Computed values

According to LDA, tetragonal Th3Si2 (P4/mbm, #127) (with the lattice vectors of Th3Ge2) has a calculated E_g of 0.00 eV.

According to PBE+D3(BJ), hexagonal WMoS2Se2 (P-6m2, #187) (P = 6 GPa) has a calculated E_g of 0.48 eV. As measured, WMoS2Se2 (alloy, P63/mmc) has an optical gap of 1.74 eV (nanostructure, UV-Vis absorbance).